Q: What does DFT (PBE) give for MgCdZn4O6 (P3m1)?
A: The conduction-band effective mass is 0.17 m_e.

Q: What does DFT (PBEsol) give for cubic double perovskite CrO₆ReSr₂ (-2.4% isotropic strain within the (111) plane) (remark: doubtful)?
A: The lattice parameter along the a axis is 7.701 Å, the D_calc is 7.421 g/cm3, the average nearest-neighbour interatomic distance is 2.066 Å, the shortest center-to-vertex distance in the Sr coordination polyhedron is 2.680 Å, the longest Sr–X distance (X = first-shell neighbor) is 2.778 Å and the strain along the (111) plane normal is 2.203 %.
In the lab, unstrained CrO6ReSr2 (Fm-3m) shows a = 7.815 Å (powder, X-ray diffraction).

Task: estimate the DFT (r2SCAN) result for Nb2SiAs (P63/mmc).
Answer: V/N 18 A^3/atom

Q: What does DFT (r2SCAN) give for N₃O₄Sc₃Ti₂ (I-4m2)?
A: The V/N is 11 A^3/atom.